compound, symmetry, theory, calculated VBM–CBM gap [eV], experimental value
wurtzite InAs, "P6_3mc, No. 186", HSE06+D3, 0.65, "InAs (wurtzite, P63mc): band gap 0.48 eV (nanostructure, 10 K, polarized photocurrent spectroscopy)"
K4(C4H4O6)2·H2O, "C2, No. 5", HSE06 hybrid DFT, 6.32, -
Cd2Si2AsP3, C2, HSE06 hybrid DFT, 1.88, -
La3 O1 Zn1, "Cmcm, No. 63", r2SCAN meta-GGA, 0.00, -
C4H7AsO2S2, "Fdd2, No. 43", HSE06 hybrid DFT, 4.36, -
Ba1 Ni1 O3, "P6_3cm, No. 185", HSEsol, 3.38, -
K2NaBP2, C2/m, HSE06 hybrid DFT, 2.48, -
Bi1 In1 S3, "P2_1/m, No. 11", HSE06 hybrid DFT, 1.96, "Bi1 In1 S3 (Pnma): band gap 1.3 eV (film, 500 nm, optical absorption)"
Al2HfO5, Cmcm, r2SCAN meta-GGA, 5.82, -
YBi(AsO4)2, I-4m2, DD-r2SCANH with spin-orbit coupling, 5.20, -
Ag2 Cd1 S3 Si1 Te1, "Cm, No. 8", HSE06 hybrid DFT, 1.54, -
Sc2V3O8, C2/m, HSE06 hybrid DFT, 0.00, -
Ca1 H1 K3 O8 P2, "Cm, No. 8", HSE06+D3, 6.98, -
Al2 Mg5 Sr1, "Immm, No. 71", r2SCAN meta-GGA, 0.00, -
Si3 Ti2 Zr3, "P6_3/mcm, No. 193", r2SCAN meta-GGA, 0.00, -
ordered Cd0.5Zn0.5PbAs2, "I-4, No. 82", HSE06+D3, 0.00, -
MgCuSn, F-43m, r2SCAN meta-GGA, 0.00, -
Ba1 O1 Se1 Zn1, "Cmcm, No. 63", HSEsol, 2.86, -
K2ZnSi2O6, C2221, HSE06 hybrid DFT, 5.99, -
Mg2 S1 Se2 Zn1, "Cmc2_1, No. 36", HSE06 hybrid DFT, 3.54, -
YZnPO, R-3m, DD-r2SCANH with spin-orbit coupling, 2.21, -
ordered Al2CSe0.5S0.5, "I-4, No. 82", HSE06 hybrid DFT, 2.29, -
Cs3 Se2 Te2, "P-1, No. 2", r2SCAN+rVV10, 0.00, -
wurtzite-derived Zn2PN3, -, an optimally tuned hybrid with spin-orbit coupling, 4.66, "band gap 3.7 eV (powder, diffuse reflectance)"